First-principles data

CsRbNa2ZrO4 in Ima2, No. 46 | r²SCAN+rVV10 | cell volume per atom: 19 Å3/atom
Pb7HTe7 in P1 | r²SCAN+rVV10 | cell volume per atom: 33 Å3/atom
Co2TiGa in Fm-3m, No. 225 | r2SCAN | cell volume per atom: 12 Å3/atom [experimental value: volume = 12.50 Å³/atom (diffraction)]
Ba6Zn2MnHfMo2O18 in Immm, No. 71 | r²SCAN+U | cell volume per atom: 13 Å3/atom
TiWO5 in Pnma, No. 62 | r²SCAN+U | cell volume per atom: 17 Å3/atom
NaZr2NS2 in P-3m1, No. 164 | r2SCAN | cell volume per atom: 17 Å3/atom
InGaTa4Te4 in Pbam | r2SCAN | cell volume per atom: 27 Å3/atom
KYMgCdSe2S2 in R3m, No. 160 | r2SCAN | cell volume per atom: 27 Å3/atom